Computed values

compound; symmetry; case; functional; remark; volume [Å³ per atom]; measured
Ti4C2SnP; P-6m2; -; DFT-PBEsol; -; 13; -
A15 V3Ge; Pm-3n; -; rVV10; -; 14; volume 13.55 Å³/atom (diffraction)
LaTiZnGe2; I-4m2; -; DFT-r2SCAN; -; 20; -
ordered In0.75Al0.25P; Pm; -; DFT-r2SCAN; -; 24; -
V4Fe3W; Im-3m; -; OFR2; -; 12; -
Pd2In3; P-3m1; +2.4% uniaxial strain along [0001]; BLYP; -; 23; -
MgGe2HgTe4; P2/m; -; PET-OMat-S (machine-learned potential); -; 28; -
SrAlSn3; I4mm; -; rev-vdW-DF2; doubtful: this method may have relaxed the cell to another structure than the given one; 30; -